Calculated properties

[PBE] NbMoN2 (P-6m2), (11-20) surface, 7.4 Å slab: DOS within ~0.2 eV of EF = 0.443 states/eV per atom
[PBE] elemental chromium (Cr) (Im-3m), (110) surface, 16.1 Å slab (remark: doubtful): mean nearest-neighbor separation = 2.430 Å, extent of the slab's atomic coordinates along the surface normal = 13.95 Å, shortest interatomic distance = 2.394 Å
[RPBE] Sc2AlInSi4O14 (C2) (remark: doubtful: it includes the strain energy of another functional's geometry): energy of mixing ΔE_mix (reference states: ScInSi2O7 and ScAlSi2O7, both in space group C2) = 14.21 meV/atom
[PET-MAD-S 1.6 (machine-learned potential)] Ba2SrCdGe4Si (Cm): heat of formation = -0.5 eV/atom
[SevenNet-l3i5+D3(BJ) (machine-learned potential)] SiSeS (I2_12_12_1): bulk elastic modulus = 28 GPa
[PBE] gallium monotelluride (GaTe), neutral Te on the Ga site (Te(Ga)) in a sheet, 36-atom supercell at +2.4% equibiaxial in-plane strain, tellurium-rich environment: ΔEf = 1.4 eV
[PBE+D3(BJ)] lithium indate (LiInO2) (P4/nmm), neutral In vacancy defect (v(In)), biaxially strained by +1.5% in the (001) plane (ordered-cell indices), supercell of 32 atoms: net spin magnetization integrated over the cell = 2.999 Bohr magnetons, maximum local spin moment = 0.821 Bohr magnetons
[LDA] Pt2SSe2Te (P3m1): DOS within ~0.2 eV of EF = 0.320 states/eV per atom
[LDA] Cs3BiAs2F18 (P-3): mean atomic volume = 16 Å³/atom
[HSEsol] 1T-stannic selenide (P-3m1), 2D sheet, 1 ML: computed Eg = 1.4 eV; vs experiment: bulk SnSe2 (trigonal, P-3m1): band gap 0.97 eV
[rev-vdW-DF2] InGaAl2Se6 (R3), neutral Li interstitial, 30-atom cell: computed maximum gap around the Fermi energy = 0.250 eV, computed HOMO-LUMO energy gap ΔEHL = 0.000 eV
[LDA] zinc-blende gallium monoarsenide (F-43m), neutral As vacancy defect (v(As)), supercell of 32 atoms (remark: doubtful): net spin magnetization integrated over the cell = 0.002 Bohr magnetons, maximum local spin moment = 0.000 Bohr magnetons
[PW91] AlCu (P4/mmm), (101) surface, 10.7 Å slab: DOS within ~0.2 eV of EF = 0.240 states/eV per atom
[HSE06@PBE] SnGeSiN4 (P2_1/m), (010) surface, 7.8 Å slab: E_vac − E_CBM = 5.2 eV
[PET-OMAD-S (machine-learned potential)] TiMoN2 (P-6m2): mean atomic volume = 9 Å³/atom
[EAM (force field)] AuAg (R-3m), (11-20) surface, 7.3 Å slab: surface energy σ = 1.1 J/m^2
[AM05] MoWPt4NiSi5 (Pm): DOS within ~0.4 eV of EF = 0.439 states/eV per atom
[r²SCAN] BaCu2As2 (I4/mmm): length of lattice vector a = 4.208 Å, c-axis length = 11.74 Å, calculated density = 6.620 g cm⁻³, mean nearest-neighbor separation = 2.645 Å, shortest interatomic distance = 2.453 Å; vs experiment: a = 4.445, c = 10.073 Å (ThCr2Si2 type, single crystal, 300 K, single-crystal X-ray diffraction)
[PBEsol] CoNiSi4 (R-3m): DOS within ~0.4 eV of EF = 0.191 states/eV per atom
[PBEsol] B27 titanium monosilicide, (001) surface, 5.0 Å slab: surface energy σ = 2.6 J/m^2
[PBEsol] CaAl2Si2-type BaCd2As2, (10-11) surface, 10.6 Å slab: computed Eg^dir = 0.531 eV; vs experiment: bulk BaCd2As2 (P-3m1): band gap 0.73 eV (powder, photoluminescence)
[HSE06] WMoS2Se2 (P3m1): computed maximum gap around the Fermi energy = 1.201 eV, computed HOMO-LUMO energy gap ΔEHL = 1.201 eV; vs experiment: WMoS2Se2 (alloy, P63/mmc): optical gap 1.74 eV (nanostructure, UV-Vis absorbance)
[PET-MAD-S 1.6 (machine-learned potential)] Zr2CN (P4/mmm), (110) surface, 9.2 Å slab: surface energy σ = 1.6 J/m^2
[PBE] Mg5Au (R32), (10-10) surface, 6.2 Å slab: surface energy σ = 0.7 J/m^2